DFT results

Calculations on Ta4WRe5 [R-3m] with PBE yield an atomic volume of 16.2 Å3/atom. With r2SCAN, we obtain for TiPtGa [P63/mmc] (no spin) an atomic volume of 15.2 Å3/atom. Calculations on Y6Ir2Al intermetallic [Immm] with PBE yield an atomic volume of 25.8 Å3/atom. Calculations on lithium vanadium oxide (Li2V4O9) [P4/n] with r²SCAN+U+rVV10 yield an atomic volume of 15.3 Å3/atom. With r²SCAN+rVV10, we obtain for Rb3Mg2PbBi3 [Pmmn] an atomic volume of 37.8 Å3/atom. Experimentally, Bi2CuO4 (P4/ncc) has a volume of 15.03 Å³/atom (290 K, diffraction). Calculations on bismuth copper oxide (Bi2CuO4) [C2/c] with r2SCAN yield an atomic volume of 15.4 Å3/atom. With r2SCAN, we obtain for Y2Bi intermetallic [I4/mmm] an atomic volume of 29.8 Å3/atom. With r2SCAN, we obtain for AsCsF6 [R-3m] an atomic volume of 17.5 Å3/atom. With PBE, we obtain for LuCo5 intermetallic [P6/mmm] an atomic volume of 13.5 Å3/atom. With r2SCAN, we obtain for magnesium manganese nitride (MgMn3N) [Pm-3m] an atomic volume of 13.0 Å3/atom. As measured, FeO4P (P3121) has a volume of 13.66 Å³/atom (293 K, diffraction). With r²SCAN+U, we obtain for FeO4P [Cc] an atomic volume of 16.6 Å3/atom. Calculations on LiMnTiI6 [P312] with r²SCAN+U+rVV10 yield an atomic volume of 33.5 Å3/atom. With r²SCAN+U, we obtain for yttrium manganese ruthenium oxide (Y2MnRuO7) [Imma] an atomic volume of 11.5 Å3/atom. With HSE06, we obtain for Co2O2(SO4)·3H2O [Cc] an atomic volume of 8.5 Å3/atom. Calculations on heideite (FeS4Ti2) with r2SCAN yield an atomic volume of 16.9 Å3/atom. When La2NaO6Ru (P21/c) is measured, the volume is 13.24 Å³/atom (diffraction). Calculations on double perovskite La2NaO6Ru with r2SCAN yield an atomic volume of 13.3 Å3/atom. With r2SCAN, we obtain for Dy3ScS4 [P4/mmm] an atomic volume of 20.2 Å3/atom. Calculations on B2 W0.5Mo0.5 with PBE yield an atomic volume of 15.9 Å3/atom. With HSEsol, we obtain for barium lead hafnium oxide (BaPbHfO4) [Pnma] an atomic volume of 15.8 Å3/atom. Experiment gives CaMnGe (P4/nmm) a volume of 21.53 Å³/atom (diffraction). With r2SCAN, we obtain for calcium manganese germanide (CaMnGe) [P63/mmc] an atomic volume of 21.9 Å3/atom. Calculations on potassium copper selenide (K3Cu8Se8) [P4/mmm] with r²SCAN+rVV10 yield an atomic volume of 21.8 Å3/atom. Experimentally, SrMgSn (Pnma) has a volume of 29.35 Å³/atom (diffraction). Calculations on SrMgSn intermetallic [Pnma] with HSE06 yield an atomic volume of 29.6 Å3/atom. As measured, InS (Pnnm) has a volume of 23.29 Å³/atom (diffraction). Calculations on indium sulfide (InS) [Pnnm] with PBE yield an atomic volume of 26.1 Å3/atom. With r²SCAN+rVV10, we obtain for thallium strontium bromide (TlSrBr3) [Cmcm] an atomic volume of 34.6 Å3/atom.